{"compound": "AlGaLaZn2", "space_group": "Imm2, No. 44", "system": "-0.5% biaxial strain in the (001) plane", "method": "MACE-MPA-0 (machine-learned potential)", "E(ε) − E(0) [meV/atom]": 0.315, "mean in-plane stress σ∥ (positive = tensile) [GPa]": -0.506}
{"compound": "URhAl", "space_group": "P-62m", "system": "+2.25% uniaxial strain along [0001]", "method": "PBEsol", "average volume per atom [A^3/atom]": 18.0, "observed": "unstrained URhAl (P-62m): volume = 18.79 Å³/atom (diffraction)"}